Calculations on tetragonal Ba₄SrSn₅O₁₅ (#123) with r2SCAN yield a Pugh's ductility index (B/G) of 1.57, a P-wave velocity VP of 6.51 km s⁻¹, a vt of 3.82 km s⁻¹, an average elastic wave velocity vm of 4.24 km s⁻¹, a Debye temperature of 524 K and a κL,min of 1.4 W m⁻¹ K⁻¹.
With r²SCAN+U+rVV10, we obtain for trigonal K₃InCr₂Cl₉ (#164) a 3p-projected electron count per K site in the occupied bands of 6.0, a K 3p-band center vs. EF (occupied states) of -14.82 eV, a 5s-projected electron count per In site in the occupied bands of 1.1, an In 5s-band center vs. EF (occupied states) of -4.86 eV, a 5p-projected electron count per In site in the occupied bands of 1.2 and a 3d-projected electron count per Cr site in the occupied bands of 4.7.
With r²SCAN+rVV10, we obtain for La4GaBiN (Cmcm) an enthalpy of formation of -1.02 eV/atom.
Calculations on tetragonal Ca₂IrPt₃Ga₄ (#115) with r2SCAN yield a shear modulus G of 33.4 GPa, a modulus of elasticity of 91.7 GPa, a Poisson's coefficient ν of 0.37, a crystallographic density Dx of 10.2 g/cm^3, a bulk modulus B of 121 GPa and a universal anisotropy index A^U of 0.24.
With r2SCAN, we obtain for V4InAlN2 (P-6m2) a ρλ figure of merit along the worst transport axis of 60.6 ×10⁻¹⁶ Ω m².
With r²SCAN+rVV10, we obtain for monoclinic Cs₂TaNiSe₄ (#15) a VBM offset between the two spin channels of 0.31 eV and an energy of the other spin channel's band edge above the conduction band minimum of 1.05 eV.
With r²SCAN+U, we obtain for hexagonal NpBr₃ (#176) a mean net atomic charge of Np from Bader analysis of 2.01 e and a mean net atomic charge of Br from Bader analysis of -0.67 e.
With r2SCAN, we obtain for ScMgGe2 (P4/mmm) an interband ε2 at 3 eV of 12 and an interband ε2 at 5 eV of 10.
With r2SCAN, we obtain for tetragonal ScZr₂In (#123) an enthalpy of formation of -0.29 eV/atom.
With r2SCAN, we obtain for monoclinic Ca₄RuGa (#15) a ρλ figure of merit along the worst transport axis of 86.6 ×10⁻¹⁶ Ω m².
Calculations on C15 Laves phase CeIr₂ with r2SCAN yield a 5d-projected electron count per Ce site in the occupied bands of 2.4, a Ce 5d-band center vs. EF (occupied states) of -3.12 eV, a 4f-projected electron count per Ce site in the occupied bands of 1.1, a Ce 4f-band center vs. EF (occupied states) of -0.95 eV, a 5d-projected electron count per Ir site in the occupied bands of 7.9 and an Ir 5d-band center vs. EF (occupied states) of -3.07 eV.
With r2SCAN, we obtain for monoclinic Sr₆ZnGa₃ (#11) an enthalpy of formation of -0.29 eV/atom.
Calculations on monoclinic LuFe₂O₄ (#12) with r²SCAN+U yield an average atomic basin volume of lutetium from Bader analysis of 11.9 Å^3, an average atomic basin volume of iron from Bader analysis of 9.7 Å^3 and an average atomic basin volume of oxygen from Bader analysis of 13.7 Å^3.
With r2SCAN, we obtain for triclinic MgPd₇Au₄ (#2) a Vzz(Mg) of 0.25 ×10²¹ V/m², a quadrupole asymmetry parameter for magnesium of 0.59, an abs(CQ) for Mg of 1.20 MHz and a Mg NQR frequency ν_NQR (highest line) of 0.341 MHz.
With HSE06, we obtain for tetragonal Sr₃Fe₂O₅Br₂ (#139) a maximum absolute local magnetic moment on Fe (atomic-sphere integration) of 3.80 μ_B. When it is measured, the ordered moment is 4.07 μB (for Fe, 2 K, neutron powder diffraction).
Calculations on monoclinic Cu₂ZrS₃ (#12) with r²SCAN+SOC yield a valence-band spin splitting of 0.00 meV, a valence-band spin-splitting constant of 0.00 eV Å, a spin-orbit-induced spin splitting in the conduction band of 0.00 meV and a CB spin-splitting coefficient α of 0.00 eV Å.